Computed values

hexagonal CoIn$_8$ (space group P$\bar{6}$2m), biaxially strained by +1.5% in the (0001) plane, cell otherwise fixed | DFT-PBEsol | density of states within about 0.2 eV of the Fermi level: 0.450 states/eV per atom | mean in-plane stress, positive in tension: 1.687 GPa
tetragonal Au$_4$Zn$_2$Al (space group I4/mmm), +0.8% isotropic strain within the (001) plane | DFT-PBEsol | density of states within about 0.2 eV of the Fermi level: 0.291 states/eV per atom | mean in-plane stress, positive in tension: 0.415 GPa
tetragonal Co$_2$FeAl$_4$ (space group I4mm) | r2SCAN+SOC | density of states within about 0.2 eV of the Fermi level: 0.397 states/eV per atom | largest spin moment on one atom: 2.651 μB | largest orbital moment on one atom, in size: 0.052 μB
monoclinic W$_2$Co$_2$NiRh (space group C2), +0.8% isotropic strain within the (001) plane | SG4 | density of states within about 0.2 eV of the Fermi level: 1.063 states/eV per atom
hexagonal MnCoGe (space group P6$_3$/mmc) | HISS | density of states within about 0.2 eV of the Fermi level: 0.213 states/eV per atom | spin polarisation near the Fermi level: -5.16 % | largest spin moment on one atom: 3.892 μB [observed: ordered moment = 2.4 μB (hexagonal Ni2In-type, for Mn, NMR)]
tetragonal Sc$_4$ZrAg (space group P4/mmm), +2.4% isotropic strain within the (001) plane | DFT-PBEsol | density of states within about 0.2 eV of the Fermi level: 1.501 states/eV per atom | energy relative to the unstrained cell: 5.536 meV/atom | mean in-plane stress, positive in tension: 1.732 GPa
rhombohedral Sc$_4$Ir$_3$ (space group R$\bar{3}$m), +0.5% strain applied along the [11$\bar{2}$0] axis | vdW-DF2 | density of states within about 0.2 eV of the Fermi level: 0.558 states/eV per atom
Li7Ni2 (space group P-31m), on the lattice of Li7Au2 | BEEF-vdW | density of states within about 0.2 eV of the Fermi level: 0.635 states/eV per atom
monoclinic Pt$_2$AgAuGa$_4$ (space group Pm) | HISS+SOC | density of states within about 0.2 eV of the Fermi level: 0.200 states/eV per atom
orthorhombic AgAuGa$_8$ (space group C222) | rVV10 (remark: doubtful) | density of states within about 0.2 eV of the Fermi level: 0.388 states/eV per atom
rhombohedral Hf$_2$Pb$_2$C (space group R$\bar{3}$m) | DFT-r2SCAN | density of states within about 0.2 eV of the Fermi level: 0.646 states/eV per atom
cubic Ti$_3$Ag (space group Pm$\bar{3}$m) | DFT-r2SCAN | density of states within about 0.2 eV of the Fermi level: 1.712 states/eV per atom | mean Fermi velocity: 1.618 10⁵ m/s
trigonal Hf$_6$C (space group P$\bar{3}$1m) | WC | density of states within about 0.2 eV of the Fermi level: 0.713 states/eV per atom
trigonal SnGe$_2$STe$_2$ (space group P$\bar{3}$m1), at 1 GPa | r2SCAN-L (remark: doubtful) | density of states within about 0.2 eV of the Fermi level: 0.035 states/eV per atom
rhombohedral CoSc$_2$O (space group R$\bar{3}$m), under uniaxial strain of -3% in the [0001] direction, other dimensions fixed | HSEsol | density of states within about 0.2 eV of the Fermi level: 0.415 states/eV per atom | mean Fermi velocity: 4.951 10⁵ m/s | energy relative to the unstrained cell: 10.43 meV/atom | uniaxial stress, positive in tension: -8.581 GPa
orthorhombic TaPt$_2$Pd (space group Pmmn), biaxially strained by +1.6% in the (001) plane, cell otherwise fixed | DFT-PBEsol | density of states within about 0.2 eV of the Fermi level: 0.456 states/eV per atom | energy relative to the unstrained cell: 14.60 meV/atom | mean in-plane stress, positive in tension: 9.242 GPa